* RhBO3 [R-3c]: PBE0 ΔHf -1.76 eV atom⁻¹
* SiTeS [#14]: r2SCAN's bands fitted to HSE06's (with spin-orbit coupling) electronic band gap used (HSE06 hybrid functional, spin-orbit effects included) 2.88 eV
* Co(SO4)F [P-1], gap: own, wavelength: 365, period: 100, width: 30, height: 150: Meep, on r2SCAN+rVV10 wire-grid polarizer extinction ratio at 365 nm 6.6 dB, 365 nm transmittance as a wire-grid polarizer 71 %
* strontianite (SrCO3) [Pnma]: derived from AMSET without the carriers' screening of phonons (r2SCAN's bands fitted to HSE06's, with spin-orbit coupling), and from the phonons' Boltzmann equation (r2SCAN) maximum n-type thermoelectric figure of merit at 600 K (κL scaled from 300 K) 0.0367
* L12 ScAl3: r²SCAN middle principal plasma frequency normalised by the highest 1, total solar absorptance of a smooth, flat surface 40 %, visible light transmittance of a film 10 nm thick 11 %, localised surface plasmon Q factor (−ε1/ε2) for 633 nm light 0.00, R(633 nm) 59 %, reflectivity difference ΔR between polarisations at λ = 633 nm 0 points
* Ba3Ir(CN)3 [#176]: strained cells' stresses (r2SCAN) AMSET input longitudinal modulus 84 GPa
* ordered Ga0.5Al0.5N [#156]: r²SCAN elastic shear modulus 122 GPa, E 306 GPa
* chalcopyrite-type CuPN2: r²SCAN ΔHf -0.27 eV atom⁻¹
* L12 YPd3: r²SCAN ρph(300 K) along the best-conducting direction (r2SCAN) 6.81 μΩ cm
* ThAgSn2 [#139], (105)-oriented surface: r²SCAN specific surface energy 0.98 J/m2
* BaIn2P2 [#11]: HSE theoretical minimum vertical gap between the valence and conduction bands 0.91 eV
* BiAlTeCl4 [#82], (103)-oriented surface: r2SCAN+rVV10 specific surface energy 0.20 J/m2
* Al2GeTe [I-42d]: r2SCAN+rVV10 lattice thermal conductivity along the a axis at 300 K from the Boltzmann transport equation with r2SCAN 23.39 W/m·K, lattice contribution to the thermal conductivity along b at 300 K (Boltzmann transport, r2SCAN meta-GGA) 23.39 W/m·K, lattice contribution to the c-axis thermal conductivity at 300 K from Boltzmann transport theory at the r2SCAN level 21.66 W/m·K, mean free path above which phonons carry half of the heat at 300 K (Boltzmann transport, r²SCAN) 358.3 nm, average LTC at 300 K excluding isotope scattering, from r2SCAN Boltzmann transport calculations 24.06 W/m·K, τ_4ph⁻¹/τ_tot⁻¹ for heat-carrying modes (r2SCAN-BTE, T = 300 K) 9.7 %
* GaVO4 [Cmcm], wavelength: 168: HSE06 with independent particles, at long wavelengths independent-particle refractive index n(λ → ∞) from the HSE06 band structure 2.01, zero-frequency IPA birefringence from the HSE06 band structure 0.092
* Ag2GeS3 [#36]: r²SCAN bulk modulus B 56 GPa
* MgHg2Te3 [Cc]: r2SCAN+rVV10 elastic shear modulus 13 GPa, E 35 GPa
* Zn2(AsO4)(OH) [#58]: r2SCANh (remark: without LO-TO splitting) ω_max(Γ) 3794 1/cm; vs measured: highest zone-centre phonon = 3540 cm⁻¹ (powder, FTIR transmission)
* CaMgF4 [Cmc21]: HSE theoretical minimum vertical gap between the valence and conduction bands 9.18 eV
* HoFe2Si2 [#139], (001)-oriented surface: r²SCAN WF 2.61 eV
* Sr3CuZn2 [#62]: r²SCAN V/N 30.5 Å3/atom
* α-Fe2O3 [R-3c]: r2SCAN+U elastic shear modulus 93 GPa, E 243 GPa; vs measured: shear modulus = 91 GPa, Young's modulus = 275 GPa (hematite)
* ordered AgCd0.5Zn0.5 [#123]: r²SCAN ΔHf -0.05 eV atom⁻¹
* chalcopyrite BeSiAs2 [I-42d]: HSE κL along the highest-κL direction (BTE, HSE06, 300 K) 141.69 W/m·K
* ZnRh2O4 [#227]: r²SCAN largest principal value of the r2SCAN BTE lattice thermal conductivity tensor at 300 K 52.40 W/m·K, lattice thermal conductivity enhancement on isotopic purification at 300 K (r2SCAN) 4.17 %
* VMo2Re [#71]: r2SCAN, from the optical spectrum intraband plasma frequency 7.16 eV
* La2MoN3 [#71]: r2SCAN, from the optical spectrum intraband plasma frequency 3.46 eV
* HgTl2O [#160]: G0W0 with spin-orbit coupling theoretical band gap 1.10 eV
* HgBeSe2 [#122]: Boltzmann equation in r2SCAN relative coherence contribution to the lattice thermal conductivity at 300 K (r2SCAN) 8.50 %, anisotropy factor κ_lat(max)/κ_lat(min) at T = 300 K from the BTE with the r2SCAN meta-GGA 1.09, minimum over directions of the lattice thermal conductivity κl at 300 K from r2SCAN Boltzmann transport 1.39 W/m·K, mean fractional phonon linewidth ⟨Γ/ω⟩ at T = 300 K from r²SCAN 3.2 %, average κL at 300 K (BTE, r2SCAN) 1.47 W/m·K
* KAgSn3 [#107], (101)-oriented surface: r²SCAN specific surface energy 0.43 J/m2
* Bi2TiO5 [#36]: PBE0 static dielectric constant κ 33.3
* LaPtSi2 [#63], (110)-oriented surface: r²SCAN WF 2.93 eV
* Zr6Tc5Pt [#71]: r²SCAN net magnetization 0.00 μB/atom